First-principles data

compound, symmetry, case, functional, result, experimental value
As₂Co₂Cs, I4/mmm, "double counting: fixed, kelvin: 600", PBEsol+DMFT at 600 K with a fixed double counting, "magnetic-ion character at the poorer band edge in DMFT, set to 0 if gapless or if a wide band determines the gap 0.0 %", -
Fe3Rh2Ga, P-3m1, -, DFT-PBE, transport spin polarisation P_t (negative for minority spin) 78 %; majority-spin plasma frequency squared minus minority-spin plasma frequency squared 12.3 eV², -
BiPd₂Pr, Fm3̄m, -, DFT (r2SCAN), E_compound − E_competing phases 111 meV/atom; DOS at the Fermi level 0.32 per eV per atom, -
LaCuTeSe, P21/m, -, DFT (r2SCAN), ρ_calc 6.22 g/cm3; E_coh 4.50 eV per atom, -
AlSb, -, -, DFT (r2SCAN), static dielectric constant κ 11.5, static permittivity 11 (zincblende)
BiF₆OTa, P2₁, -, hybrid DFT (HSE06), calculated minimum vertical gap between the valence and conduction bands 5.98 eV; calculated E_g^SOC 4.91 eV, -
CaCd2P2, P-3m1, -, hybrid DFT (HSE06), calculated E_g 1.65 eV, "band gap 1.58 eV (powder, photoluminescence)"
La2NiIr3, R-3m, -, DFT-PBE, enthalpy of formation -0.63 eV per atom, -